{"formula": "Nb3SiTe6", "sg": "Pnma, orthorhombic", "xc": "r²SCAN+rVV10", "volume [Å³/atom]": 26.1, "experiment": "volume = 25.47 Å³/atom (diffraction)"}
{"formula": "Sr2TaVO6", "sg": "I4/m, tetragonal", "xc": "r²SCAN+U", "volume [Å³/atom]": 12.4}
{"formula": "Sr6CdHf(BO3)6", "sg": "R-3, rhombohedral", "xc": "HSE06", "volume [Å³/atom]": 12.8}
{"formula": "ZnGaAlS4", "sg": "I-4", "xc": "r²SCAN+rVV10", "volume [Å³/atom]": 20.6}
{"formula": "CuCd2BO4", "sg": "I-42m, tetragonal", "xc": "HSE06", "volume [Å³/atom]": 11.8}
{"formula": "Ca4Ir2O9", "sg": "C2/m, monoclinic", "xc": "r2SCAN", "volume [Å³/atom]": 13.1}
{"formula": "In3GaP4", "sg": "I-42m", "xc": "r²SCAN+rVV10", "volume [Å³/atom]": 24.0}
{"formula": "Sm2InTe", "sg": "Cmcm, orthorhombic", "xc": "r2SCAN", "volume [Å³/atom]": 30.2}
{"formula": "Mg2Hg2OF6", "sg": "Fd-3m, cubic", "xc": "r2SCAN", "volume [Å³/atom]": 12.4}
{"formula": "LiSnAs", "sg": "P6_3mc, hexagonal", "xc": "r²SCAN+rVV10", "volume [Å³/atom]": 25.7}
{"formula": "ZrV2O7", "sg": "Pa-3, cubic", "xc": "HSE06", "volume [Å³/atom]": 17.6}
{"formula": "cubic CdTe", "xc": "r²SCAN+rVV10", "volume [Å³/atom]": 34.8, "experiment": "volume = 34.01 Å³/atom (diffraction)"}
{"formula": "ZnBe2S3", "sg": "Fdd2, orthorhombic", "xc": "r2SCAN", "volume [Å³/atom]": 16.1}
{"formula": "Al2SiSe", "sg": "I-42d, tetragonal", "xc": "HSE06+D3", "volume [Å³/atom]": 22.6}
{"formula": "HfRh2", "sg": "Pnma", "xc": "r2SCAN", "volume [Å³/atom]": 15.8}
{"formula": "Er6BeS5", "sg": "C2/m, monoclinic", "xc": "r2SCAN", "volume [Å³/atom]": 20.6}